Computed values

Task: estimate the DFT-r2SCAN result for the (105) surface of MnCo5Ga4 (P4/mmm).
Answer: work function 4.52 eV

Task: estimate the r²SCAN+U result for Na12Co4GeO4(CO3)4(PO4)3 (P1).
Answer: formation energy per atom -2.03 eV atom⁻¹

Task: estimate the a learned potential, on slabs that it relaxed and DFT didn't result for InSiS3 (P1).
Answer: weighted surface energy ⟨γ⟩ from the Wulff construction (slabs optimised with an ML potential, not with DFT) 0.62 J/m², area fraction of the dominant facet family in the Wulff shape (MLIP-relaxed slabs, no DFT relaxation) 19 %, flatness of the Wulff polyhedron based on surface slabs relaxed only with a machine-learned force field 1.09, elongation of the Wulff construction from slabs optimized with a machine learning interatomic potential but not with DFT 1.07 and ECS sphericity from MLFF-relaxed slabs without DFT relaxation 0.945

Task: estimate the DFT-HSE06 result for K3ScV2O8 (P-3m1).
Answer: calculated bandgap energy 4.71 eV

Task: estimate the DFT-r2SCAN result for NaPr(CO3)2 (Pmc21).
Answer: formation energy per atom -2.29 eV atom⁻¹

Task: estimate the DFT-r2SCAN result for B2 LuIr (Pm-3m).
Answer: majority-minus-minority spin polarisation of the current 0.00 %, lowest Drude plasma frequency in any crystal direction 3.91 eV, ωp (maximum over directions) 3.91 eV, ρ × λ 20.0 10⁻¹⁶ Ω m², ρ × λ (best axis) 20.0 10⁻¹⁶ Ω m² and ρ0λ along the worst transport axis 20.0 10⁻¹⁶ Ω m²

Q: What does r²SCAN+rVV10 give for Ge2Te3 (P-3)?
A: The G-modulus is 5 GPa and the Young modulus is 12 GPa.

Q: What does r²SCAN+rVV10 give for vulcanite copper monotelluride?
A: The crystallographic density Dx is 6.99 g/cm³, the cohesive energy (E_coh) is 3.39 eV atom⁻¹ and the N(EF) is 0.355 per eV per atom.
In the lab, it shows a density of 7.1 g/cm³ (vulcanite, calculated from X-ray cell) and a cohesive energy of 578 kJ/mol (heats of formation).

Task: estimate the DFT-r2SCAN result for the (211) surface of Y2Zr2O7 (Fd-3m).
Answer: surface energy σ 1.66 J/m²

Task: estimate the r²SCAN0 result for Mg15CrSi8O32 (C2/m).
Answer: crystallographic density Dx 3.70 g/cm³ and ΔE vs. competing phases 62 meV/atom

Task: estimate the DFT-r2SCAN result for PbPt7(SO4)8 (P-1).
Answer: ε_elec from r2SCAN 3.26

Task: estimate the DFT-r2SCAN result for NiWO4 (nickel tungstate) (Cmmm).
Answer: largest atom-resolved magnetic moment 1.57 μB, μ0M 0.00 T and energetic preference for ferromagnetism over the lowest-lying alternative ordering -43.1 meV per magnetic atom
In the lab, NiWO4 (P2/c) shows an ordered moment of 2.25 μB (single crystal, for Ni, single-crystal neutron diffraction).